DFT results

Formula & Symmetry & System & Theory & Remark & Calculated direct band gap [eV] & observed \\
\hline
SnSb2Te4 & R-3m & - & optB88-vdW & doubtful: the gap is so narrow that the bands may be crossed or inverted & 0.090 & - \\
Al2GaAs3 & P3m1, No. 156 & - & SCAN & - & 1.427 & - \\
PtS2 & P-3m1 & sheet, 1 layer & HSE & - & 2.866 & - \\
3R-MoSSe & R3m, No. 160 & 2D form, 2L & HSE06@PBE & - & 1.761 & - \\
SnSi2 & P-3m1, No. 164 & (11-20) surface, 8.3-Å-thick slab passivated with hydrogen & LDA & - & 1.163 & - \\
1T-HfS2 & - & 2D form, 1-layer slab & PBE0@PBE & - & 3.836 & - \\
O1-NiO2 & - & - & vdW-DF & - & 0.967 & - \\
rhombohedral NaNbO3 & R3c, No. 161 & - & HSE06@PBE & - & 4.701 & NaNbO3 (Pbcm): smallest direct gap = 4.45 eV (295 K, spectroscopic ellipsometry) \\
zincblende AlAs & - & - & MS2 & - & 2.729 & smallest direct gap = 3.0 eV (298 K) \\
NaInTe2 & I4/mcm, No. 140 & (101) surface, 5.4 Å thick film & PBEsol+D3(BJ) & - & 1.627 & - \\
Al5P2As3 & I-4m2 & (100) surface, 4.0 Å film & HSE & - & 2.926 & - \\
HfZrS4 & C2/m, No. 12 & 2D form, 4L & HSE06@PBE & - & 1.938 & - \\
orthorhombic MgSiN2 & - & (100) surface, 13.2 Å thick film & GGA-PBEsol & - & 2.384 & MgSiN2 (Pna21): smallest direct gap = 6.35 eV (film, optical transmittance) \\
K4ZnP2 & R-3m, No. 166 & (11-20) surface, 8.4 Å thick film & HSE06@PBE & - & 0.931 & - \\
Cd2SnO4 & Pbam, No. 55 & (010) surface, 5.0 Å thick film & HSE06@PBE & - & 2.235 & - \\
GeO2 & - & (101) film, about 7 Å thick & LAK & - & 3.079 & - \\
pyrite-type CdS2 & - & (001) surface, 15.7 Å thick film & PBE+rVV10L & - & 1.468 & - \\
PbSnS2 & C2/m, No. 12 & (100) surface, 8.2 Å thick film & GGA-PBE & - & 1.255 & - \\
InGa2P2As & Imm2 & (010) surface, 8.0 Å film & revTPSS & - & 1.228 & - \\
B2NAs & C2/m, No. 12 & (010) surface, 5.3 Å thick film & PBE+D3(BJ) & - & 0.566 & - \\
4H-SnS2 & P63mc, No. 186 & 2D form, 3L & HSE06@PBE & - & 2.369 & bulk SnS2 (CdI2 type, P-3m1): smallest direct gap = 2.88 eV (single crystal, forbidden direct transitions, optical absorption) \\
HfO2 & P42/nmc & (100) surface, 5.3 Å film & LDA & - & 2.447 & bulk HfO2 (monoclinic, P21/c): smallest direct gap = 5.61 eV (powder, 300 K, diffuse reflectance) \\
Cu2S & - & slab model of the (001) surface, around 8 Å in thickness & r²SCAN & - & 1.592 & - \\
SrBiS2F & P4/nmm, No. 129 & - & HSE06@PBE & doubtful: the k-points may have missed a band edge, or a crossing of bands & 1.252 & optical gap = 1.07 eV (at an unstated temperature, by optical absorption, on a powder) \\